Computed values

Crystal & Space group & System & Method & Result & lab value \\
\hline
NbS2 (niobium sulfide) & R-3m & - & r²SCAN & DOS within ~0.2 eV of EF 0.613 states/eV per atom; mean magnitude of the group velocity on the Fermi surface 4.409 10⁵ m/s & - \\
GeO & Imm2 & - & rVV10 & computed smallest direct gap 2.414 eV & - \\
CaGaTaO5 (calcium gallium tantalum oxide) & C2/c & - & r²SCAN & E_f -2.93 eV per atom & - \\
gamma′-Co3Ti & - & under biaxial strain of -1.2% in the (111) plane & MACE-MPA-0 (machine-learned potential) & V/N 11.5 Å³/atom & unstrained Co3Ti (Pm-3m): volume 11.38 Å³/atom (diffraction) \\